Q: What does MACE-MPA-0 (machine-learned potential) give for Sr2ZrTiO6 [Pmm2]?
A: The volume per atom is 13.8 Å³/atom.

Q: What does SevenNet-0 (machine-learned potential) give for TaNbCo6 [P4/mmm, tetragonal]?
A: The volume per atom is 12.1 Å³/atom.

Task: estimate the revTPSS result for LiBiO3 [R-3c, rhombohedral] (external pressure of 5 GPa).
Answer: volume per atom 11.7 Å³/atom

Task: estimate the DFT-PBE result for K3NaAg8 [P3m1, trigonal].
Answer: volume per atom 24.2 Å³/atom

Task: estimate the GFN1-xTB (tight binding) result for WMo2S6 [Cm, monoclinic] (uniaxial strain ∥ [010]: +0.75%) (remark: doubtful: it relaxed to a cell whose proportions differ from the given one's by over 8%).
Answer: volume per atom 17.4 Å³/atom

Task: estimate the DFT-PBE result for rock-salt SrO [Fm-3m, cubic] (external pressure of 4 GPa).
Answer: volume per atom 16.8 Å³/atom
In the lab, SrO (Fm-3m) at ambient pressure shows a volume of 14.99 Å³/atom (diffraction).

Task: estimate the r2SCAN+D3(BJ)-ATM result for Ca3Ag3AsP2 [P-62m] (P-62m order with 67% unlike pairs).
Answer: volume per atom 20.1 Å³/atom

Task: estimate the DFT-r2SCAN result for TaReS2Te2 [Imm2, orthorhombic] (-1.5% equibiaxial strain in (010)).
Answer: volume per atom 22.8 Å³/atom